Calculated properties

Within r²SCAN, rhombohedral Sr3B2S6 [R-3c, rhombohedral] is found to have a volume of 23.7 Å3/atom. As measured, Sr3B2S6 (C2/c) has a volume of 23.05 Å³/atom (diffraction). Within r2SCAN+rVV10, the (10-10) surface of Sc3GaN2 [P63/mmc] is found to have a surface energy σ of 1.61 J m⁻². A (101)-oriented surface of tetragonal AgCuZnSiTe4 [I-4, tetragonal] was studied in r2SCAN+rVV10, where its surface energy σ equals 0.48 J m⁻². hexagonal Ta2Al3C4 [P63/mmc, hexagonal] was studied in r²SCAN, where its theoretical density equals 8.13 g cm⁻³, its crystal binding energy relative to isolated atoms equals 6.70 eV/atom and its N(EF) equals 0.127 per eV per atom. Within HSE06, Ge3TeS2 [C2/m] is found to have a calculated energy band gap of 0.00 eV. orthorhombic Dy3Co2In2 [Cmmm, orthorhombic] was studied in r²SCAN, where its theoretical density equals 8.84 g cm⁻³, its energy relative to competing phases equals 6 meV/atom and its N(EF) equals 0.47 per eV per atom. trigonal AlAsO4 [P3121, trigonal] was studied in HSE06, where its electron Fermi-surface complexity factor calculated with the HSE06 hybrid functional equals 1, its minimum eigenvalue of the electron effective mass tensor at the HSE06 level equals 0.48 m_e, its me* (HSE06, heaviest direction) equals 0.51 m_e, its min[E_CB2(k) − E_CB1(k)] for k near the CBM (HSE06) equals 1.17 eV, its assured electron Fermi-surface complexity factor Nv*K* at the HSE06 level equals 1 and its assured DOS mass md* for electrons from HSE06 equals 0.49 m_e. A (010)-oriented surface of fergusonite LuNbO4 was studied in r²SCAN, where its Ead of H2O on a metal(loid) cation equals -0.99 eV, its Ead of NH3 on a metal(loid) cation equals -1.03 eV and its ΔΔE_ads(H2O − NH3) at a metal/metalloid ion site equals 0.05 eV. Zn_{i} in orthorhombic Mg2ZnSeS2 [Cmc21, orthorhombic] was studied in the study of a defect in DD-RSH-CAM (with r2SCAN's lattice and size correction), where its donor level below the CBM (DD-RSH-CAM) equals 1.49 eV and its min(ET − EV, EC − ET) for the deepest defect level in DD-RSH-CAM equals 2.00 eV. Within r2SCAN+rVV10, tetragonal LiSiBO4 [I-4, tetragonal] is found to have a theoretical density of 2.80 g cm⁻³, an energy relative to competing phases of -12 meV/atom and a crystal binding energy relative to isolated atoms of 6.23 eV/atom. Within r²SCAN, monoclinic MgHf5N6 [C2/m, monoclinic] is found to have a formation energy from the elements of -1.83 eV/atom. Within r²SCAN, CaCu5-type YFe5 is found to have a volume of 14.9 Å3/atom. Measurements on YFe5 (P6/mmm) find a volume of 13.90 Å³/atom (diffraction). monoclinic Sr2Ag(AsO4)2 [C2/m, monoclinic] was studied in r²SCAN, where its theoretical density equals 4.49 g cm⁻³, its energy relative to competing phases equals 21 meV/atom and its crystal binding energy relative to isolated atoms equals 4.63 eV/atom. Within r2SCAN+U, monoclinic RbYMnWO6 [P21, monoclinic] is found to have a maximum local magnetic moment of 4.03 μ_B, a μ0M of 0.00 T and an E(lowest non-FM order) − E(FM) of -4 meV per magnetic atom. Within r2SCAN+rVV10, trigonal LaAuZnAs2 [P3m1, trigonal] is found to have a formation energy from the elements of -0.80 eV/atom. A (101)-oriented surface of tetragonal Li2PbGeO4 [I-42m, tetragonal] was studied in r2SCAN+rVV10, where its surface energy σ equals 0.72 J m⁻². Within HSE06, monoclinic Pb7Ni8SnI8O48 [C2, monoclinic] (remark: the magnetic order is undecided) is found to have a maximum local magnetic moment of 1.71 μ_B, a μ0M of 0.00 T and an E(lowest non-FM order) − E(FM) of -1 meV per magnetic atom. Within the study of a defect (r2SCAN+rVV10, against HSE06's band edges), Nb_{W} in hexagonal ordered W0.25Mo0.75Se2 [P-6m2, hexagonal] is found to have an E_f(defect) at EF = (EV + EC)/2 for the most favorable chemical potentials of -0.26 eV. monoclinic ScGaO3 [C2/m, monoclinic] was studied in r²SCAN, where its volume equals 11.8 Å3/atom. rhombohedral Ba8La15SbO32 [R-3m, rhombohedral] was studied in HSE06, where its formation energy from the elements equals -3.14 eV/atom. Within r2SCAN+rVV10, the (001) surface of ZnGaPbBi3 [Imm2] is found to have a surface energy σ of 0.44 J m⁻². orthorhombic Hf3Ni4As4 [Immm, orthorhombic] was studied in r2SCAN+rVV10, where its volume equals 14.8 Å3/atom. monoclinic Na2MnO3 [C2/m, monoclinic] was studied in r2SCAN+rVV10, where its calculated energy band gap equals 2.49 eV. Within r²SCAN, a (110)-oriented surface of monoclinic BaAuO2 [C2/m, monoclinic] is found to have a VBM depth below vacuum of 2.72 eV.